First-principles data

Formula  Symmetry  System  Functional  Remark  Result  expt.
PtSi3P2  P1  -  HSE06 + spin-orbit coupling  -  undoped Seebeck coefficient along the second-best conducting direction at 600 K 109 μV/K; undoped Seebeck coefficient along the second-best conducting direction at 900 K 129 μV/K; intrinsic Seebeck coefficient along the least conductive principal axis at 600 K 238 μV/K; intrinsic Seebeck coefficient along the least conductive principal axis at 900 K -123 μV/K  -
K$_2$HgBr$_4$ (potassium mercury bromide)  Pbam, no. 55  -  r²SCAN+rVV10  -  electric field gradient (EFG) V$_{zz}$ at mercury nuclei -28.9 ×10²¹ V/m²; asymmetry parameter η of the Hg EFG tensor 0.24  -
α-V2O5  Pmmn  Ti on V's site  r²SCAN+rVV10 with HSE06 band edges  -  classical electron capture barrier ΔE$_b$ (initial charge 0) 0.15 eV  -
B4 ZnO  -  point defect Sn$_{Zn}$, Δμ at the growth limit of lowest defect ΔH$_f$  r²SCAN with HSE06 band edges  further charges may be stable  midgap formation energy -0.72 eV  -
alpha-Al$_2$O$_3$  R$\bar{3}$c, no. 167  (La$_{Al}$–Cl$_{O}$) defect complex  HSE06  -  total magnetization for charge state q = +2 1 Bohr magnetons; total magnetization for charge state q = +1 0 Bohr magnetons  -
Ca$_2$BiO$_2$(AsO$_4$)  Cmc2$_1$, no. 36  point defect Mo$_{As}$, Δμ at the growth limit of lowest defect ΔH$_f$  r²SCAN with HSE06 band edges  -  midgap formation energy 0.49 eV  -
Rh2S3  Pbcn  on the r2SCAN structure  G0W0 and the Wannier-Mott model, for the lowest exciton, which may be dark or indirect  with the binding by the Wannier–Mott model  calculated optical bandgap (E$_g$^opt) 0.75 eV  band gap = 0.8 eV (300 K, thermal activation)
CaAgSeF  P4/nmm, no. 129  -  HSE06 + spin-orbit coupling  -  intrinsic Seebeck coefficient along the a axis at 900 K -419 μV/K; S$_c$ (undoped, 900 K) -1160 μV/K  -
intermetallic SrCuAuSn$_2$  I$\bar{4}$m2, no. 119  197Au Mössbauer spectrum  r²SCAN  -  gold quadrupole splitting Δ -0.29 mm/s; electric field gradient (EFG) V$_{zz}$ at gold nuclei -2.73 ×10²¹ V/m²; asymmetry parameter η of the Au EFG tensor 0.00  -
Ag$_2$In$_2$Te$_3$Se  C2, no. 5  -  r²SCAN+rVV10  -  Ag root mean square displacement (1D RMSD) at 298 K 0.192 Å; In root mean square displacement (1D RMSD) at 298 K 0.138 Å; Te root mean square displacement (1D RMSD) at 298 K 0.140 Å; Se root mean square displacement (1D RMSD) at 298 K 0.139 Å  -
Rb$_4$Pr$_3$BiS$_8$ (rubidium praseodymium bismuth sulfide)  R$\bar{3}$m, no. 166  -  HSE06  4f levels left out  calculated electronic band gap E$_g$ with SOC included 2.98 eV  -
intermetallic Fe$_2$RhPt$_2$  C2/m, no. 12  -  r²SCAN + spin-orbit coupling  -  MAE/V 0.11 MJ/m³; E$_{MAE}$ 0.024 meV per magnetic atom  -